Computed values

Calculations on monoclinic Cd1 Pb2 S6 Sn3 [C2/m, monoclinic] with GGA-PBEsol (remark: without LO-TO splitting) yield a highest zone-center phonon of 245 cm⁻¹.
Calculations on tetragonal Ca2 Hg1 N1 Sb1 [P4/mmm, tetragonal] with PET-OMAD-S (machine-learned potential) (remark: without LO-TO splitting) yield a highest zone-center phonon of 480 cm⁻¹.
With rVV10, we obtain for tetragonal Hf3 Se2 [I4/mmm, tetragonal] (under uniaxial strain of +1.5% in the [110] direction) (remark: without LO-TO splitting) a highest zone-center phonon of 187 cm⁻¹.
Calculations on tetragonal Cd2 Mg2 S5 Zn1 [I-4m2, tetragonal] with r²SCAN (remark: without LO-TO splitting) yield a highest zone-center phonon of 401 cm⁻¹.
With r²SCAN, we obtain for MnP-type NiSi [Pnma] (-1% uniaxial strain along [100]) (remark: without LO-TO splitting) a highest zone-center phonon of 413 cm⁻¹. In the lab, NiSi (Pnma) shows a highest zone-centre phonon of 398 cm⁻¹ (film, Raman scattering at room temperature).
With GGA-PBEsol, we obtain for rhombohedral Cd2 Mg2 Te5 Zn1 [R3m, rhombohedral] (sheared by +2.25% between the [0001] and [1-100] axes) (remark: without LO-TO splitting) a highest zone-center phonon of 276 cm⁻¹.
With GGA-PBEsol, we obtain for InAsS3Se [P1] (remark: without LO-TO splitting) a highest zone-center phonon of 390 cm⁻¹.
Calculations on rhombohedral Al1 Ga1 S6 Sb2 [R3m, rhombohedral] with HSE06+D3(BJ) (remark: without LO-TO splitting) yield a highest zone-center phonon of 408 cm⁻¹.
With SevenNet-0 (machine-learned potential), we obtain for tetragonal Ag1 Co2 Ni3 [P4/mmm, tetragonal] (biaxial ε∥ = -1.5%, (001) plane) (remark: without LO-TO splitting) a highest zone-center phonon of 272 cm⁻¹.
With HSE, we obtain for tetragonal Ag2 F1 H2 Rb1 [I4/mmm, tetragonal] (remark: without LO-TO splitting) a highest zone-center phonon of 1398 cm⁻¹.
Calculations on tetragonal Be2 Hg2 S5 Zn1 [I-4m2, tetragonal] (ε = -3.6% along [110], all other strain components zero) with r²SCAN (remark: without LO-TO splitting) yield a highest zone-center phonon of 593 cm⁻¹.
Calculations on monoclinic ordered Si₁.₅Ge₀.₅C₃ [Cm, monoclinic] (biaxial ε∥ = +1.5%, (100) plane) with r²SCAN (remark: without LO-TO splitting) yield a highest zone-center phonon of 950 cm⁻¹.